DFT results

crystal, symmetry, system, measured, functional, remark, magnetic moment [Bohr magnetons per atom]
trigonal ScMn2Sb2, "P-3m1, trigonal", biaxially strained by +2.4% in the (0001) plane, -, PBE, -, 0.00
tetragonal Sr2MnFeO6, "P4/mmm, tetragonal", -, -, PBE, -, 0.66
tetragonal manganese distannide (MnSn2), "I4/mcm, tetragonal", -, -, PBE, -, 0.73
tetragonal Ba2Fe2OS2F2, "I4/mmm, tetragonal", "-3.6% uniaxial deformation along [001], cell otherwise fixed", -, PBEsol, -, 0.82
Co2PtPd, Pmmm, -1.5% biaxial strain in the (001) plane, -, PBEsol, -, 1.09
cubic Mo4GaTe8, "F-43m, cubic", biaxially strained by +2% in the (001) plane, -, PBE, -, 0.07
L12 TiCo3, -, -, -, PBEsol, doubtful, 0.63
B20 manganese monogermanide, -, biaxially strained by +1.5% in the (001) plane, "unstrained MnGe (cubic B20 (FeSi type), P213): saturation moment per atom 1 μB (ceramic, high-field magnetisation)", PBEsol, -, 0.97
YBaCuFeO5, P4mm, -1.5% uniaxial strain along [001], -, LDA, -, 0.43
monoclinic CuInMn2O6, "C2/c, monoclinic", -, -, PBE+U, -, 0.00
orthorhombic Fe2PtPd, "Pmmm, orthorhombic", same cell size and shape as Fe2PtNi, -, WC, -, 1.53
FeCoMnNi, Pmmm, -, "FeCoMnNi (fcc, Fm-3m): saturation moment per atom 0.19 μB (as-cast, not at 0 K)", PBEsol, -, 1.04
monoclinic CdMnSe2, "Pm, monoclinic", -, -, r²SCAN, -, 0.00
cubic KMnH3, "Pm-3m, cubic", -, -, r²SCAN, -, 0.00
vanadium(III) oxybromide (VOBr), -, "two-dimensional (2D) nanosheet, isotropic in-plane strain of -0.75%", -, PBEsol, -, 0.67
tetragonal NbTiO4, "P4/mmm, tetragonal", -0.8% [001] uniaxial strain, -, LDA, -, 0.15